Calculated properties

Al$_{2}$S$_{3}$ in R-3c, (0001) facet, slab thickness = 10.9 Å
functional: PBE0@PBE
computed energy gap: 2.94 eV
experimental value: bulk Al2S3 (α, P61): band gap = 4.1 eV (300 K)

Al$_{4}$As$_{3}$Sb in P-43m
functional: HSE06
computed energy gap: 1.40 eV

B1 AlN, (110) facet, slab thickness = 5.7 Å
functional: HSE06
computed energy gap: 1.95 eV
experimental value: bulk AlN (phase not stated): band gap = 6.2 eV (298 K, second group's measurement, ±0.1 eV, optical absorption)

Au$_{2}$GaInS$_{6}$ in P1
functional: HSE06@PBE
computed energy gap: 2.06 eV

Al$_{2}$GaIn$_{3}$N$_{6}$ in Cm
functional: HSE06@PBE
computed energy gap: 1.91 eV

HfS$_{16}$Sn$_{3}$Zr$_{4}$ in C2/m
functional: rev-vdW-DF2
computed energy gap: 0.00 eV

Ni, (001) facet, slab thickness = 8.7 Å
functional: LDA
computed energy gap: 0.00 eV
experimental value: bulk Ni (Fm-3m): band gap = 0 eV (a metal, no gap)

defect chalcopyrite CdGa2Se4 in I-4
functional: PBE+D3
computed energy gap: 1.33 eV
experimental value: band gap = 2.43 eV (defect chalcopyrite, 298 K)

Al$_{2}$NP in P3m1, (11-20) facet, slab thickness = 5.2 Å
functional: r²SCAN
computed energy gap: 1.84 eV

half-Heusler LiZnAs in F-43m
functional: HSE06
computed energy gap: 1.67 eV
experimental value: band gap = 1.51 eV

In2O3 in Pbcn
functional: HSE06@PBE
computed energy gap: 2.42 eV
experimental value: In2O3 (Ia-3): band gap = 2.72 eV (single crystal, indirect, optical absorption)

AuMg$_{5}$ in R32, (10-10) facet, slab thickness = 6.2 Å
functional: LDA
computed energy gap: 0.00 eV

Cd$_{2}$SeTe in Pmn2$_{1}$, (100) facet, slab thickness = 6.7 Å
functional: PBE0@PBE
computed energy gap: 3.14 eV

Bi$_{2}$Li$_{9}$Sb in Immm
functional: GW (G0W0 from PBE)
computed energy gap: 0.91 eV

CdAs in Pbca, (001) surface, 12.2 Å film
functional: HSE06@PBE
computed energy gap: 0.87 eV

Na$_{2}$O$_{3}$Te in Pma2
functional: GLLB-SC
computed energy gap: 4.66 eV

OZn in F-43m, (110) facet, slab thickness = 8.1 Å
functional: HSE06@PBE
computed energy gap: 2.88 eV
experimental value: bulk OZn (zinc blende, F-43m): band gap = 3.27 eV

SnSiO4 in P21212, (010) surface, 7.4 Å film
functional: WC
computed energy gap: 1.55 eV

GeN$_{2}$OSi in P2$_{1}$, (001) facet, slab thickness = 19.2 Å
functional: HSE06@PBE
computed energy gap: 4.27 eV

GeO$_{4}$Si in Cmmm, (100) facet, slab thickness = 15.3 Å
functional: HSEsol
computed energy gap: 4.33 eV

BaLu2Zr in P-6m2, (11-20) surface, 3.5 Å film
functional: PBEsol
computed energy gap: 0.00 eV

hexagonal K$_{3}$Sb
functional: PBE
computed energy gap: 0.47 eV
experimental value: band gap = 1.1 eV (hexagonal, n-type photocathode)

Al$_{3}$AsGaSb$_{3}$ in R3m, (11-20) facet, slab thickness = 6.5 Å
functional: PBE
remark: doubtful: the gap is so narrow that the bands may be crossed or inverted
computed energy gap: 0.13 eV

OTi$_{2}$Zr in Cmmm, (100) facet, slab thickness = 9.3 Å
functional: r²SCAN
computed energy gap: 0.00 eV